{"formula": "hexagonal S1 Se1 Zn2", "sg": "No. 186", "xc": "PBEsol", "cell volume per atom [Å³ per atom]": 20.8}
{"formula": "TiOF2", "sg": "P4/mmm", "xc": "HSE06", "theoretical bandgap [eV]": 3.79, "experimental value": "TiOF2 (cubic, Pm-3m): band gap 2.97 eV (powder, UV-Vis diffuse reflectance)"}
{"formula": "monoclinic Hg1 S6 Se2 Zn7", "sg": "No. 8", "xc": "PBE", "CBM effective mass [m₀]": 0.13}
{"formula": "HfSeTe", "sg": "P3m1", "xc": "PET-OMAD-S (machine-learned potential)", "remark": "doubtful: it includes the strain energy of another functional's geometry", "ΔEf [eV per atom]": -1.07}
{"formula": "cubic Au3 In1", "sg": "No. 225", "xc": "WC", "remark": "doubtful", "avg. Fermi velocity vF [10⁵ m/s]": 13.33}
{"formula": "rock-salt BaS", "sg": "Fm-3m", "xc": "PBE", "B0 [GPa]": 42, "experimental value": "bulk modulus 55.1 GPa (diamond-anvil powder XRD)"}
{"formula": "trigonal Hg1 S2 Zn1", "sg": "No. 156", "case": "-0.5% (10-10) biaxial strain", "xc": "PET-OMAD-S+D3(BJ) (machine-learned potential)", "remark": "without LO-TO splitting", "top zone-centre optical mode [cm⁻¹]": 343}
{"formula": "trigonal Cd2 Hg2 S3 Se1", "sg": "No. 156", "case": "-2% (10-10) biaxial strain", "xc": "PET-OMat-S (machine-learned potential)", "wavenumber of the lowest-lying optical phonon at the Brillouin zone centre (negative if imaginary) [cm⁻¹]": 22.29}
{"formula": "orthorhombic Mo1 O9 Re2", "sg": "No. 65", "xc": "PBEsol", "cell volume per atom [Å³ per atom]": 14.6}
{"formula": "tetragonal lithium hexafluoroplatinate(IV)", "sg": "No. 136", "case": "ε_biax = +3% in the (001) plane, all other strains zero", "xc": "PBEsol", "wavenumber of the lowest-lying optical phonon at the Brillouin zone centre (negative if imaginary) [cm⁻¹]": 60.33, "mean electronic dielectric constant ε∞": 2.612, "directionally averaged long-wavelength refractive index": 1.616, "signed birefringence (nε − nω)": 0.058, "experimental value": "unstrained Li2PtF6 (P42/mnm): refractive index 1.566 (single crystal, least principal value)"}
{"formula": "hexagonal tungsten carbide", "sg": "No. 187", "xc": "r2SCAN", "ΔEf [eV per atom]": -0.23, "experimental value": "formation enthalpy -9.1 kcal/mol, or -0.197 eV/atom (hexagonal)"}
{"formula": "orthorhombic Co1 Ni3 Si8", "sg": "No. 47", "case": "+1.12% shear, axes [001] and [100]", "xc": "LDA", "remark": "doubtful", "electronic DOS in a window of about ±0.4 eV centered on the Fermi energy [states/eV per atom]": 0.191}